{"compound": "rhombohedral SnGe₄SiN₈", "space_group": "No. 160", "method": "PET-OMAD-S (machine-learned potential)", "single-crystal elastic constant C44 [GPa]": 131.6, "ν (Hill average)": 0.225, "H_V (empirical estimate) [GPa]": 23.59, "longitudinal wave velocity of the polycrystalline aggregate [km/s]": 8.299, "polycrystalline transverse sound velocity [km/s]": 4.946, "Debye temperature from elastic constants [K]": 751.5}
{"compound": "CdCl2", "system": "sheet", "method": "revTPSS", "wavenumber of the lowest-lying optical phonon at the Brillouin zone centre (negative if imaginary) [cm⁻¹]": 124.4}
{"compound": "trigonal CdHgZn₂Se₄", "space_group": "No. 156", "system": "ordered P3m1 structure with 10% unlike-atom pairs", "method": "DFT-PBEsol", "atomic volume [Å³ per atom]": 25}
{"compound": "tetragonal BaSrTiHfO₆", "space_group": "No. 82", "system": "ε_biax = +2% in the (110) plane", "method": "hybrid DFT (HSE06)", "calculated E_g^dir [eV]": 4.011}
{"compound": "monoclinic RuFe", "space_group": "No. 8", "system": "ε_biax = -1% in the (001) plane", "method": "DFT-PBEsol", "remark": "doubtful", "atomic volume [Å³ per atom]": 12}
{"compound": "epsilon-InSe", "space_group": "No. 187", "system": "ε_biax = +1.5% in the (0001) plane", "method": "DFT (LDA)", "atomic volume [Å³ per atom]": 29}
{"compound": "zincblende MgSe", "method": "PET-MAD-S 1.6 (machine-learned potential)", "G_H [GPa]": 17.41, "aggregate Young's modulus Y (VRH) [GPa]": 46.50, "relative energy vs. the wurtzite polymorph [meV per atom]": 2.00, "ν (Hill average)": 0.336, "longitudinal wave velocity of the polycrystalline aggregate [km/s]": 4.653, "polycrystalline transverse sound velocity [km/s]": 2.315}
{"compound": "L10 FePt", "space_group": "P4/mmm", "system": "+0.8% biaxial strain in the (001) plane", "expt.": "unstrained FePt (P4/mmm): volume 13.70 Å³/atom (diffraction)", "method": "DFT-PBE", "atomic volume [Å³ per atom]": 14}
{"compound": "γ-CuBr", "space_group": "No. 216", "system": "+3% (001) biaxial strain, out-of-plane dimension fixed", "expt.": "unstrained CuBr (cubic (Td), F-43m): band gap 3.08 eV (single crystal, direct)", "method": "LDA+SOC", "calculated E_g^dir [eV]": 0.226}
{"compound": "AuAg3Sn4", "space_group": "C2/m", "method": "revPBE", "density of electronic states g(E) within roughly 0.2 eV on either side of the Fermi level [states/eV per atom]": 0.358}
{"compound": "tetragonal GeSi₅", "space_group": "No. 119", "method": "DFT-PBEsol", "wavenumber of the lowest-lying optical phonon at the Brillouin zone centre (negative if imaginary) [cm⁻¹]": 107.4}
{"compound": "orthorhombic Li₂GeO₃", "space_group": "No. 36", "system": "ε_biax = -1.6% in the (001) plane", "expt.": "Li2GeO3 (Cmc21): a = 9.634, b = 5.481, c = 4.843 Å (diffraction, on the paper's own axes); unstrained Li2GeO3 (Cmc21): density 3.53 g/cm³ (294 K)", "method": "DFT-PBEsol", "a [Å]": 9.458, "unit-cell edge length b [Å]": 5.377, "c [Å]": 4.910, "crystal density [g cm⁻³]": 3.578, "mean nearest-neighbour distance [Å]": 1.799, "shortest Li nearest-neighbour distance [Å]": 1.904}
{"compound": "ilmenite-type MnNiO3", "space_group": "R-3", "expt.": "saturation moment per atom 0.152 μB (0 K)", "method": "DFT-PBE", "net magnetic moment μ [μ_B/atom]": 0.2}
{"compound": "monoclinic ordered Sc₀.₅In₀.₅N", "space_group": "No. 12", "system": "ε_biax = +0.8% in the (001) plane", "method": "DFT-PBEsol", "a [Å]": 21.39, "unit-cell edge length b [Å]": 3.254, "c [Å]": 5.570, "crystal density [g cm⁻³]": 6.467, "mean nearest-neighbour distance [Å]": 2.273, "shortest Sc nearest-neighbour distance [Å]": 2.233}
{"compound": "SiO2", "space_group": "P6322", "system": "+1.5% biaxial strain in the (11-20) plane, other dimensions held", "method": "DFT-PBE", "energy difference ΔE with respect to the unstrained lattice [meV per atom]": 4.041, "average of the two in-plane principal stresses (tension taken as positive) [GPa]": 2.649}
{"compound": "BiAsSe₂Te", "system": "free-standing 2D crystal, -1% equibiaxial in-plane strain", "method": "DFT-PBE", "remark": "doubtful", "hole eff. mass (directional harmonic avg.) [m₀]": 0.696}
{"compound": "orthorhombic Cd₃SeTe₂", "space_group": "No. 44", "method": "DFT-PBE", "calculated E_g [eV]": 0.5}
{"compound": "InGaO3", "space_group": "R3c", "system": "+3% biaxial strain in the (0001) plane, other dimensions held", "method": "DFT-PBEsol", "wavenumber of the lowest-lying optical phonon at the Brillouin zone centre (negative if imaginary) [cm⁻¹]": 120.9}
{"compound": "tetragonal Cd₃Al", "space_group": "No. 123", "method": "DFT-PBE", "remark": "doubtful", "wavenumber of the lowest-lying optical phonon at the Brillouin zone centre (negative if imaginary) [cm⁻¹]": 29.76}
{"compound": "hexagonal Cu₃Sn", "space_group": "No. 187", "system": "keeping the Au₃Sn lattice", "method": "DFT (r2SCAN)", "density of electronic states g(E) within roughly 0.2 eV on either side of the Fermi level [states/eV per atom]": 0.344}
{"compound": "monoclinic Ca₂VPtO₆", "space_group": "No. 12", "method": "DFT-PBE", "density of electronic states g(E) within roughly 0.2 eV on either side of the Fermi level [states/eV per atom]": 0.276, "degree of spin polarisation around E_F [%]": 96.24, "largest local spin magnetic moment μ_spin [μ_B]": 0.908}
{"compound": "orthorhombic Ga₃PAsSb", "space_group": "No. 44", "method": "PET-MAD-S 1.6+D3(BJ) (machine-learned potential)", "atomic volume [Å³ per atom]": 23}
{"compound": "vacancy-ordered double perovskite Rb₂SeBr₆", "method": "DFT-PBE", "a [Å]": 10.86, "crystal density [g cm⁻³]": 3.787, "mean nearest-neighbour distance [Å]": 2.880}
{"compound": "orthorhombic RuRhCo₂", "space_group": "No. 65", "system": "ε_biax = -0.8% in the (001) plane", "method": "DFT-PBEsol", "a [Å]": 5.129, "unit-cell edge length b [Å]": 7.039, "c [Å]": 2.590, "crystal density [g cm⁻³]": 11.43, "mean nearest-neighbour distance [Å]": 2.533, "shortest Co nearest-neighbour distance [Å]": 2.533}
{"compound": "trigonal Sb₂Te₂ClI", "space_group": "No. 156", "method": "GW (G0W0@PBEsol)", "calculated E_g^dir [eV]": 0.996}
{"compound": "zincblende BSb", "method": "DFT-PBE", "ν (Hill average)": 0.168, "H_V (empirical estimate) [GPa]": 12.65, "longitudinal wave velocity of the polycrystalline aggregate [km/s]": 5.926, "polycrystalline transverse sound velocity [km/s]": 3.743, "Debye temperature from elastic constants [K]": 464.4}
{"compound": "tetragonal Ti₂CO₂", "space_group": "No. 119", "system": "+2.4% (110) biaxial strain, out-of-plane dimension fixed", "method": "PBE+D3(BJ)", "mean nearest-neighbour distance [Å]": 1.889, "shortest Ti nearest-neighbour distance [Å]": 1.849, "longest Ti bond length in the first coordination shell [Å]": 2.051}
{"compound": "orthorhombic TaWC₂", "space_group": "No. 25", "method": "MACE-MPA-0 (machine-learned potential)", "atomic volume [Å³ per atom]": 11}
{"compound": "trigonal ordered Si₀.₅Ge₀.₅", "space_group": "No. 156", "method": "GW (G0W0@PBEsol)", "calculated E_g^dir [eV]": 0.881}
{"compound": "Sr2CeWS6", "space_group": "P4/mmm", "method": "DFT-PBEsol", "density of electronic states g(E) within roughly 0.2 eV on either side of the Fermi level [states/eV per atom]": 0.474, "degree of spin polarisation around E_F [%]": -0.15}
{"compound": "LuBiAl2O6", "space_group": "P4/mmm", "system": "at 6 GPa", "method": "DFT (r2SCAN)", "atomic volume [Å³ per atom]": 10}
{"compound": "trigonal PbZnTe₂", "space_group": "No. 156", "method": "MACE-MPA-0 (machine-learned potential)", "remark": "doubtful: it includes the strain energy of another functional's geometry", "enthalpy of formation [eV per atom]": -0.3}